When a neutral La vacancy in LaPd7 (Fm-3m) (32-atom cell) is calculated with BEEF-vdW (remark: doubtful), the density of states within about 0.4 eV of the Fermi level is 1.203 states/eV per atom.
When LaCuO3 (R-3c) is calculated with PBEsol+U, the density of states within about 0.4 eV of the Fermi level is 0.257 states/eV per atom.
We ran r2SCAN+SOC on the point defect Bi_In in L12 InAg3 (substituted fraction x = 1/8) (remark: doubtful) and found that its density of states within about 0.4 eV of the Fermi level is 0.317 states/eV per atom.
We ran DFT-PBEsol on VMnYSi2 (I-4m2, no. 119) (remark: doubtful) and found that its lattice constant a is 3.821 Å, its lattice constant c is 10.69 Å, its density is 5.340 g/cm³, its mean distance to the nearest neighbour is 2.517 Å and its shortest distance between two atoms is 2.405 Å.
When the point defect F_O (next to 5 Li and 1 Ru) in RuLi3O4 (P2/c, no. 13) (substituted fraction x = 1/16) is calculated with DFT (r2SCAN), the net spin moment of the cell is 1 μB and the largest spin moment on one atom is 1.654 μB.
We ran TM on the neutral point defect V_Au (next to 3 Bi and 5 Sb) in In3Au4Sb3Bi2 (Cm, no. 8) (36-atom supercell) and found that its density of states within about 0.4 eV of the Fermi level is 0.404 states/eV per atom.
When a (1 0 0) slab of InPd (C2/m, no. 12) (thickness t = 12.2 Å) is calculated with DFT (r2SCAN), the work function is 4.29 eV.
We ran HSE06+D3(BJ) on ZrS3 (P2_1/m, no. 11) and found that its calculated band gap is 1.99 eV. In experiments on it, the band gap is 2.0 eV (roughly, at an unstated temperature).